CaPbSSe (space group R3m, #160) by PBEsol -> bulk elastic modulus 56 GPa
RbTlPdF<sub>3</sub>Br (space group Pm, #6) by SevenNet-l3i5 (machine-learned potential) -> bulk elastic modulus 13 GPa
In3Ga2P4Sb (space group R3m) by PET-OMAD-S (machine-learned potential) -> bulk elastic modulus 61 GPa
In<sub>8</sub>P<sub>4</sub>As<sub>3</sub>Sb (space group P3m1, #156) by PET-MAD-S 1.6+D3(BJ) (machine-learned potential) -> bulk elastic modulus 60 GPa
B1 ScS by LDA -> bulk elastic modulus 119 GPa
Hf<sub>2</sub>SnTiO<sub>8</sub> (space group Cmm2, #35) by PBEsol -> bulk elastic modulus 215 GPa
GaAl<sub>3</sub>P<sub>3</sub>Sb (space group Pmm2, #25) by PBEsol -> bulk elastic modulus 76 GPa
B2 RuTi (space group Pm-3m, #221) by PET-OMAD-S (machine-learned potential) -> bulk elastic modulus 206 GPa
BeS (space group P4<sub>2</sub>/mnm, #136) by r2SCAN -> bulk elastic modulus 90 GPa; vs measured: BeS (F-43m): bulk modulus 105 GPa
Rb<sub>2</sub>Mg<sub>2</sub>PAs (space group P4mm, #99) by PBEsol -> bulk elastic modulus 27 GPa
Sr2Cu2In (space group Immm) by PET-OMat-S (machine-learned potential) -> bulk elastic modulus 35 GPa
Ga4P2AsSb (space group P-4m2) by PBEsol -> bulk elastic modulus 71 GPa
Hf<sub>2</sub>SeS (space group Imma, #74) by HSE06 -> bulk elastic modulus 114 GPa
MnCuSe<sub>2</sub> (space group P-4m2, #115) by r2SCAN+rVV10 -> bulk elastic modulus 30 GPa
Zr<sub>2</sub>TiAg (space group P4/mmm, #123) by PET-MAD-S 1.6 (machine-learned potential) (remark: doubtful: it relaxed to a cell whose proportions differ from the given one's by over 8%) -> bulk elastic modulus 96 GPa
Ba<sub>2</sub>MnO<sub>3</sub> (space group Immm, #71) by PBEsol -> bulk elastic modulus 90 GPa